First-principles data

Compound & Space group & System & Theory & Computed band gap [eV] & expt. \\
\hline
PdTaSi$_4$ & F222 & 20 GPa & DFT (LDA) & 0.00 & - \\
SnZrBa$_2$O$_6$ & P4/mmm & uniaxial strain ε = -0.5% along [100] & HSE06@PBE & 3.96 & unstrained BaZr0.5Sn0.5O3 (alloy, Pm-3m): band gap 4.2 eV (UV-vis diffuse reflectance at room temperature) \\
Ni$_3$Pd$_3$FeMn & Pmm2 & - & revPBE & 0.00 & - \\
TiSi & Cmmm & -3% biaxial strain parallel to (001) & DFT-PBEsol & 0.00 & unstrained TiSi (Pnma): band gap 0 eV (metallic, no gap) \\
TiMgO$_3$ & Pm-3m & - & DFT-PBEsol & 1.65 & TiMgO3 (R-3): band gap 3.7 eV (298 K) \\
ZnKSb & P6$_3$mc & - & DFT-HSE06 & 0.89 & - \\
SnSSe & - & two-dimensional crystal, uniaxial strain of +1.5% in the sheet plane, transverse to the shortest primitive vector & HSE06@PBE & 1.40 & - \\
ZnSnCd$_2$O$_4$ & Amm2 & 2 GPa & DFT (LDA) & 0.43 & - \\
Al2NP & P3m1 & +2.4% biaxial strain in the (0001) plane, other dimensions held & DFT-HSE06 & 0.30 & - \\
ordered Hf$_{0.25}$Zr$_{0.5}$Ti$_{0.25}$N & Pmm2 & uniaxial strain ε = -1.5% along [100] & PW91 & 0.00 & - \\
MoWO$_5$ & Amm2 & - & vdW-DF-C09 & 0.00 & - \\
CdI2-type HfSe$_2$ & - & uniaxial strain ε = -1% along [11-20] & GW (G0W0@PBE) & 0.83 & unstrained HfSe2 (P-3m1): band gap 1.1 eV \\
PtSTe & P-6m2 & lattice fixed to that of TaSTe & PBE+D3(BJ) & 0.00 & - \\
Al$_3$P$_2$As & P3m1 & uniaxial strain ε = +0.5% along [0001] & HSE06@PBE & 2.26 & - \\
ordered Mg$_{0.5}$Zn$_{0.5}$O & R3m & +2.4% biaxial strain parallel to (0001) & RPBE & 1.60 & Mg0.5Zn0.5O (alloy): band gap 4.5 eV (film) \\
ordered In$_{0.5}$Ga$_{0.5}$P & P3m1 & 6 GPa & HSE06@PBE & 1.76 & In0.5Ga0.5P (phase not stated) at ambient pressure: band gap 1.8 eV \\
Ta$_2$HfSi$_6$ & C222 & - & rSCAN & 0.00 & - \\
ordered Ga$_{0.4}$Al$_{0.6}$Sb & Imm2 & - & DFT-PBEsol & 0.78 & - \\
NbMoCN & P3m1 & -1.2% biaxial strain in the (0001) plane & DFT-PBE & 0.00 & - \\
ordered CsCl$_{0.5}$Br$_{0.5}$ & P4mm & - & PBE0@PBE & 6.33 & - \\
NbLaO$_4$ & P-4m2 & lattice fixed to that of LuNbO$_4$ & HSE06@PBE & 2.85 & unstrained NbLaO4 (monoclinic fergusonite, C2/c): band gap 4.35 eV (powder, UV-vis diffuse reflectance) \\
paraelectric NbLiO$_3$ & - & -1.5% biaxial strain parallel to (11-20) & PBE0@PBE & 5.21 & unstrained NbLiO3 (trigonal, R3c): band gap 4.0 eV \\
Sr2Cu3InO7 & Pmmm & +1% uniaxial strain along [001] & DFT-PBEsol & 0.00 & - \\
MoW$_2$ & P-3m1 & ε$_{biax}$ = +1.5% in the (0001) plane, all other strains zero & AM05 & 0.00 & - \\